Calculations on C1 P1 Ta4 in C2/m with HISS yield a calculated E_gap of 0.00 eV.

Calculations on TaNbP2 in Pmm2 with HSE12s yield a calculated E_gap of 0.00 eV.

With r²SCAN, we obtain for O2 Si1 in Cc a calculated E_gap of 6.34 eV. In the lab, O2 Si1 (amorphous, fused silica) shows a band gap of 8.9 eV.

With r²SCAN+rVV10, we obtain for rhombohedral Bi2Te3 ([11-20] axis strained uniaxially by -3%) a calculated E_gap of 0.68 eV. In the lab, unstrained Bi2Te3 (rhombohedral, R-3m) shows a band gap of 0.14 eV (ceramic, 300 K, FTIR optical absorption).

Calculations on Sr4SSe3 in Cmmm (on the lattice of Ba4SSe3) with HSE06 yield a calculated E_gap of 3.21 eV.

Calculations on Ba2 Er2 O5 in C2/m (+1.5% biaxial strain parallel to (010)) with PBEsol yield a calculated E_gap of 0.49 eV.

With PBEsol, we obtain for Cs2KRbPt2C4 in Cm a calculated E_gap of 1.16 eV.

Calculations on Ag1 O2 Sr1 in P4/mmm ([001] axis strained uniaxially by -0.8%) with HSE06 yield a calculated E_gap of 0.00 eV.

With rMS-RPBEl, we obtain for Ti3Mo in Immm a calculated E_gap of 0.00 eV.

Calculations on Cu3 In1 O6 Y2 in C2/m with LDA yield a calculated E_gap of 1.80 eV.

With RS-DDH+SOC, we obtain for Bi2 O4 Sr1 in C2/m a calculated E_gap of 4.07 eV.

Calculations on As3 Ga5 N2 in R3m with HSE06 yield a calculated E_gap of 0.00 eV.